First-principles data

With DFT (PBEsol), we obtain for Ru4IrCu3Al6 in Amm2 (under +4.5% shear between [001] and [010]) a calculated VBM–CBM gap of 0.00 eV.
Calculations on SnSi3C4 in P-43m (-1% uniaxial strain along [111]) with DFT (PBEsol) yield a ΔE vs. the undeformed cell of 1.603 meV per atom and an applied uniaxial stress (σ > 0 for tension) of -4.370 GPa.
Experimentally, VN (Fm-3m) has a volume of 8.79 Å³/atom (diffraction). With WC, we obtain for VN in P6_3/mmc a V/N of 8.5 Å³ per atom.
Calculations on AlBSb2 in R3m with LAK (remark: doubtful) yield an average DOS within approximately ±0.2 eV of the Fermi level of 0.012 states/eV per atom.
With DFT-LDA, we obtain for TiIrCoNi in Pmmm a formation energy from the elements of -0.54 eV per atom.
With optB88-vdW, we obtain for ScAl2BN4 in Pm a calculated VBM–CBM gap of 3.11 eV.
Calculations on Co3Au3Sn2 in R3m (at 6 GPa) with DFT-LDA yield a magnetic moment per atom of 0.40 μB per atom.
With MACE-MPA-0 (machine-learned potential), we obtain for ZrHf3O8 in P2/m a formation energy from the elements of -3.65 eV per atom.
With r2SCAN meta-GGA, we obtain for cubic BaMoO3 (pressurized to 6 GPa) an average DOS within approximately ±0.2 eV of the Fermi level of 0.363 states/eV per atom.
In experiments on Pd3Fe (Pm-3m), the saturation moment per atom is 1.09 μB (Cu3Au type, 0 K, ordered state). Calculations on L12 Pd3Fe in Pm-3m with DFT (PBEsol) yield a magnetic moment per atom of 1.08 μB per atom.
Calculations on SrYGaO4 in I4mm (pressurized to 16 GPa) with HSE06@PBE (remark: doubtful: the pseudopotential, basis or grid may have caused an error) yield a calculated VBM–CBM gap of 5.59 eV.
With HSE06 hybrid DFT, we obtain for a 2D sheet of HfZrSnS6 (in-plane εxx = εyy = +2.4%) a calculated Eg^dir of 1.823 eV.